Q: What does r²SCAN+rVV10 give for LiRbO [P4/nmm]?
A: The theoretical direct gap E$_g$^dir is 2.77 eV.

When PtBaGe3 (I4mm) is measured, the volume is 21.31 Å³/atom (293 K, diffraction).
Q: What does r²SCAN+rVV10 give for PtBaGe$_3$ [I4mm]?
A: The volume per atom is 21 A^3/atom.

Task: estimate the PBEsol with the dimer method result for the Cd primary knock-on atom in GaSb strained by −2.2%.
Answer: energy barrier for return 0.199 eV

Task: estimate the r2SCAN result for the (110) surface plane of GaNdSi [I4$_1$md].
Answer: specific surface energy 1.1 J/m^2